crystal & symmetry & system & method & remark & calculated bandgap energy [eV] & experimental value \\
\hline
NbPtCu$_{4}$ & F-43m, no. 216 & - & MS-PBEl & - & 0.00 & - \\
K$_{2}$OsO$_{2}$BrCl$_{3}$ & Fmm2, no. 42 & - & RS-DDH & - & 5.01 & - \\
In$_{5}$GaAs$_{3}$PSb$_{2}$ & P1, no. 1 & +2.4% biaxial strain parallel to (010), zero out-of-plane strain & HSE & - & 0.00 & - \\
RhPt5 & C2/m & +3.6% uniaxial strain along [100], other dimensions held & r²SCAN & - & 0.00 & - \\
B11 TiAu & P4/nmm, no. 129 & - & HSE12 & - & 0.00 & - \\
Ti2Pt2PbSi & R3m & - & GW (G0W0@r2SCAN) & - & 0.98 & - \\
ZnAlPS & R3m, no. 160 & biaxial ε$_{∥}$ = +2%, (10-10) plane & TASK & - & 3.03 & - \\
Ga$_{5}$Al$_{2}$As$_{4}$Sb$_{3}$ & R3m, no. 160 & - & HSE12s & - & 0.35 & - \\
RhAu$_{2}$Zn$_{3}$ & P4/mmm, no. 123 & - & PBEsol+DMFT & - & 0.00 & - \\
RbTaOI2Br2 & C2 & - & rVV10 & - & 0.84 & - \\
Hf2TiSe6 & C2/m & - & HSE06+D3(BJ) & - & 0.68 & - \\
MgIrAgAl & F-43m, no. 216 & - & HSE & - & 0.00 & - \\
half-Heusler ZrPtPb & - & - & DFT-LDA & - & 0.87 & - \\
SrGe$_{2}$Br$_{5}$Cl & Cm, no. 8 & - & SCAN+rVV10 & - & 2.71 & - \\
Cs$_{2}$SeI$_{4}$ & I4/mmm, no. 139 & biaxial ε$_{∥}$ = +2.4%, (001) plane & DD-RSH-CAM & - & 3.68 & - \\
SnSi$_{13}$ & R3m, no. 160 & lattice parameters set to GeSi$_{13}$ values & DFT-LDA & - & 0.00 & - \\
Nb$_{4}$Ni & Fmmm, no. 69 & at a pressure of 12 GPa & HSE & - & 0.00 & - \\
TiV2Ga4 & I4/mmm & - & DFT-LDA & - & 0.00 & - \\
rhombohedral LaAlO$_{3}$ & - & biaxial ε$_{∥}$ = -1.5%, (0001) plane & HSE & - & 5.18 & unstrained LaAlO3 (R-3c): band gap 5.6 eV (single crystal, optical measurement) \\
rhombohedral BaBiO$_{3}$ & - & +0.8% uniaxial deformation along [0001] & optB88-vdW & doubtful: the gap is so narrow that the bands may be crossed or inverted & 0.10 & - \\
InNbO$_{4}$ & Cmcm, no. 63 & - & GGA-PBEsol & - & 3.25 & - \\
SiGe2 & C2221 & - & HSE & - & 1.34 & - \\
MgTe & F-43m, no. 216 & - & B3LYP & - & 3.67 & band gap 3.67 eV (2 K) \\
K$_{2}$TaNbO$_{6}$ & Imm2, no. 44 & biaxial ε$_{∥}$ = +1%, (010) plane & DD-r2SCANH+SOC & - & 4.31 & unstrained KTa0.5Nb0.5O3 (alloy): band gap 3.6 eV \\